tetragonal HfTaFe2Ga10 (I4/mmm, no. 139)
functional: DFT (r2SCAN)
DOS within ~0.4 eV of EF: 0.402 states/eV per atom
energy relative to the composition-weighted average of TaFeGa5 and HfFeGa5 in their P4/mmm forms: -0.110 meV/atom

monoclinic titanium trichloride (C2/c, no. 15)
functional: HSE06+D3(BJ)
remark: doubtful: the cells may differ in a second way, such as a distortion that only some of them made, so their differences needn't come from the stated change
calculated band gap: 1.8 eV

ScSbSe (P4/nmm), (110) surface, 13.4 Å film
functional: DFT (r2SCAN)
calculated band gap: 0.0 eV

Hf2PdAu3 (P4mm), (110) surface, 4.9 Å film
functional: DFT (r2SCAN)
surface energy per unit area: 1.4 J m⁻²

tetragonal Ca5RhPd4 (1 1 0) (P4/mmm, no. 123), 9.9 Å film
functional: DFT (r2SCAN)
surface energy per unit area: 0.9 J m⁻²

tetragonal Zr2TaFe (1 1 0) (P4mm, no. 99), 4.4 Å film
functional: DFT-LDA
magnetic moment: 0.0 μB per atom

1T-VS2 (P-3m1), Te substituting for V, 25% Te
functional: rVV10
unit-cell parameter a: 3.505 Å
lattice parameter c: 5.643 Å
average bond length at the dopant site (6 nearest neighbors): 2.616 Å
atomic volume change ΔΩ/Ω0: 13.34 %

2H-MoSe2 (P63/mmc)
functional: SOGGA11-X
calculated largest energy gap near the Fermi level: 2.760 eV
calculated ε(lowest unoccupied) − ε(highest occupied): 2.760 eV
measured: band gap = 1.08 eV (2H, 300 K, photocurrent spectroscopy)

monoclinic strontium carbonate (0 1 0) (P21/m, no. 11), 5.1 Å film
functional: hybrid DFT (HSE06)
calculated direct gap Eg,dir: 5.763 eV

orthorhombic Ca2Ir2Ga (1 0 0) (Immm, no. 71), 8.0 Å film
functional: DFT (r2SCAN)
surface energy per unit area: 1.3 J m⁻²

orthorhombic CoC4N2H4Cl2 (Cmmm, no. 65), 2D sheet, 1 layer
functional: r2SCAN+rVV10
thickness d from the bottommost to the topmost atom: 4.122 Å
unit-cell parameter a: 3.494 Å
b: 6.990 Å

tetragonal bismuth niobate (I41/a, no. 88)
functional: DFT (PBEsol)
electron effective mass m*: 0.97 m_0

tetragonal Ta5Mo4Co (1 1 0) (P4/mmm, no. 123), 9.0 Å film
functional: MACE-MPA-0 (machine-learned potential)
surface energy per unit area: 2.6 J m⁻²

tetragonal La4YSe5 (I4/mmm, no. 139)
functional: hybrid DFT (HSE06)
calculated band gap: 0.0 eV

SrPd4Bi2, (001) film, about 11 Å thick (on the ordered crystal's own axes), with Sn for the outermost Bi
functional: N12
electron work function: 3.6 eV

tetragonal YFeGe (1 0 0) (I4/mmm, no. 139), 6.0 Å film
functional: hybrid DFT (HSE06)
magnetic moment: 0.7 μB per atom

η-carbide-type Ti4Ni2O, substitutional N impurity at the O site (N_O), 1 in 4
functional: hybrid DFT (HSE06)
energy of substitution: 1.7 eV

Ti3Nb3C2As2 (Cm)
functional: DFT (PBEsol)
DOS within ~0.4 eV of EF: 0.483 states/eV per atom
energy relative to the composition-weighted average of Nb3CAs and Ti3CAs in their Cmcm forms: -12.04 meV/atom

orthorhombic Au8AgIn2 (0 0 1) (Immm, no. 71), 5.9 Å film
functional: hybrid DFT (HSE06)
remark: doubtful
DOS within ~0.2 eV of EF: 0.205 states/eV per atom

tetragonal Rb2PdH2 (0 0 1) (I4/mmm, no. 139), 12.7 Å film
functional: hybrid DFT (HSE06)
calculated band gap: 1.6 eV

orthorhombic Ti5Ge2Si (Fmmm, no. 69), neutral Ge vacancy defect (v_Ge), 32-atom cell
functional: DFT (r2SCAN)
DOS within ~0.4 eV of EF: 1.063 states/eV per atom

orthorhombic ScGa2AlN4 (Amm2, no. 38), neutral Al vacancy defect (v_Al), 32-atom cell, from the pure elements
functional: DFT (r2SCAN)
defect formation enthalpy ΔHf: 8.9 eV

cubic Hf3AuN (Pm-3m, no. 221)
functional: DFT (r2SCAN)
polycrystalline Poisson's ratio ν (Hill average): 0.286
polycrystalline P-wave velocity: 4.592 km s⁻¹
transverse wave speed cT in a polycrystalline solid: 2.514 km s⁻¹
Debye temperature from elastic constants: 325.5 K

orthorhombic Co6Al5Ge (0 1 0) (Cmmm, no. 65), 6.0 Å film
functional: DFT (r2SCAN)
remark: doubtful
electron work function: 4.9 eV